{"formula": "MoNi3Ge2Si2", "sg": "Pm", "xc": "PET-OMat-S (machine-learned potential)", "remark": "without LO-TO splitting", "highest phonon wavenumber at q = 0 (without LO–TO splitting) [cm^-1]": 375}
{"formula": "ScBi2AlO6", "sg": "R3, no. 146", "xc": "SevenNet-l3i5 (machine-learned potential)", "remark": "without LO-TO splitting", "highest phonon wavenumber at q = 0 (without LO–TO splitting) [cm^-1]": 670}
{"formula": "GaAlNP", "sg": "Pmm2, no. 25", "xc": "PET-MAD-S 1.6 (machine-learned potential)", "remark": "without LO-TO splitting", "highest phonon wavenumber at q = 0 (without LO–TO splitting) [cm^-1]": 576}
{"formula": "Au3Cd", "sg": "Pm-3m, no. 221", "xc": "DFT-PBE", "remark": "without LO-TO splitting", "highest phonon wavenumber at q = 0 (without LO–TO splitting) [cm^-1]": 133}
{"formula": "WS2", "case": "2D slab, fixed WSe2 cell", "xc": "DFT-r2SCAN", "remark": "without LO-TO splitting", "highest phonon wavenumber at q = 0 (without LO–TO splitting) [cm^-1]": 414}
{"formula": "hexagonal Y2O2S", "xc": "MACE-MPA-0 (machine-learned potential)", "remark": "without LO-TO splitting", "highest phonon wavenumber at q = 0 (without LO–TO splitting) [cm^-1]": 410}
{"formula": "half-Heusler ZrPdSn", "xc": "DFT-PBEsol", "remark": "without LO-TO splitting", "highest phonon wavenumber at q = 0 (without LO–TO splitting) [cm^-1]": 199}
{"formula": "ordered Na2Se0.25S0.75", "sg": "Pm-3m, no. 221", "xc": "PET-OMat-S (machine-learned potential)", "remark": "without LO-TO splitting", "highest phonon wavenumber at q = 0 (without LO–TO splitting) [cm^-1]": 228}
{"formula": "Li2BrI", "sg": "R3m", "xc": "DFT-PBEsol", "remark": "without LO-TO splitting", "highest phonon wavenumber at q = 0 (without LO–TO splitting) [cm^-1]": 353}
{"formula": "ordered Ba0.5Sr0.5NbO3", "sg": "P4/mmm, no. 123", "xc": "SevenNet-l3i5 (machine-learned potential)", "remark": "without LO-TO splitting", "highest phonon wavenumber at q = 0 (without LO–TO splitting) [cm^-1]": 554}
{"formula": "MoSe2", "case": "2D slab, +2% equibiaxial in-plane strain", "xc": "MACE-MPA-0+D3(BJ) (machine-learned potential)", "remark": "without LO-TO splitting", "highest phonon wavenumber at q = 0 (without LO–TO splitting) [cm^-1]": 333}
{"formula": "Al5N3As2", "sg": "I-4m2", "xc": "PET-OMat-S (machine-learned potential)", "remark": "without LO-TO splitting", "highest phonon wavenumber at q = 0 (without LO–TO splitting) [cm^-1]": 577}
{"formula": "ordered Ba0.5Sr0.5RuO3", "sg": "Imm2, no. 44", "xc": "MACE-MPA-0 (machine-learned potential)", "remark": "without LO-TO splitting", "highest phonon wavenumber at q = 0 (without LO–TO splitting) [cm^-1]": 568}
{"formula": "Hf2Rh3Zn3", "sg": "P4mm", "xc": "PET-OMAD-S (machine-learned potential)", "remark": "without LO-TO splitting", "highest phonon wavenumber at q = 0 (without LO–TO splitting) [cm^-1]": 220}
{"formula": "ordered Si0.5Ge0.5", "sg": "R3m, no. 160", "case": "under biaxial strain of +1% in the (0001) plane, other dimensions fixed", "xc": "DFT-r2SCAN", "remark": "without LO-TO splitting", "highest phonon wavenumber at q = 0 (without LO–TO splitting) [cm^-1]": 456, "measured": "Si0.5Ge0.5 (diamond-type random alloy, Fd-3m): highest zone-centre phonon 490 cm⁻¹ (film, 300 K, Raman scattering)"}
{"formula": "ordered FeS0.5Se0.5", "sg": "P4mm, no. 99", "xc": "DFT (LDA)", "remark": "doubtful; without LO-TO splitting", "highest phonon wavenumber at q = 0 (without LO–TO splitting) [cm^-1]": 438}
{"formula": "MoAl", "sg": "Cmmm, no. 65", "case": "uniaxial strain ∥ [100]: +1.5%", "xc": "PET-OMat-S (machine-learned potential)", "remark": "without LO-TO splitting", "highest phonon wavenumber at q = 0 (without LO–TO splitting) [cm^-1]": 353}
{"formula": "stishovite (SiO2)", "sg": "P4_2/mnm, no. 136", "case": "-3.6% [110] uniaxial strain, lateral dimensions fixed", "xc": "DFT-PBEsol", "remark": "without LO-TO splitting", "highest phonon wavenumber at q = 0 (without LO–TO splitting) [cm^-1]": 990, "measured": "unstrained SiO2 (rutile (stishovite), P42/mnm): highest zone-centre phonon 967 cm⁻¹ (Raman scattering)"}
{"formula": "hcp Cu", "sg": "P6_3/mmc, no. 194", "case": "at p = 6 GPa", "xc": "DFT-PBE", "remark": "without LO-TO splitting", "highest phonon wavenumber at q = 0 (without LO–TO splitting) [cm^-1]": 279}
{"formula": "Ge5SnN8", "sg": "I-4", "xc": "PET-OMat-S (machine-learned potential)", "remark": "without LO-TO splitting", "highest phonon wavenumber at q = 0 (without LO–TO splitting) [cm^-1]": 808}
{"formula": "4H-SiC", "xc": "DFT-PBE", "remark": "without LO-TO splitting", "highest phonon wavenumber at q = 0 (without LO–TO splitting) [cm^-1]": 894, "measured": "SiC (3-layer polytype, F-43m): highest zone-centre phonon 795 cm⁻¹ (Raman)"}
{"formula": "Na3H6NbO7", "sg": "R3, no. 146", "xc": "MACE-MPA-0 (machine-learned potential)", "remark": "without LO-TO splitting", "highest phonon wavenumber at q = 0 (without LO–TO splitting) [cm^-1]": 3187}
{"formula": "cubic SrTiO3", "sg": "Pm-3m", "xc": "RPBE", "remark": "without LO-TO splitting", "highest phonon wavenumber at q = 0 (without LO–TO splitting) [cm^-1]": 494, "measured": "highest zone-centre phonon 546.1 cm⁻¹ (cubic perovskite, single crystal, 300 K, FTIR reflectivity)"}
{"formula": "HfZrMo4", "sg": "F-43m", "case": "at 5 GPa", "xc": "MACE-MPA-0 (machine-learned potential)", "remark": "without LO-TO splitting", "highest phonon wavenumber at q = 0 (without LO–TO splitting) [cm^-1]": 240}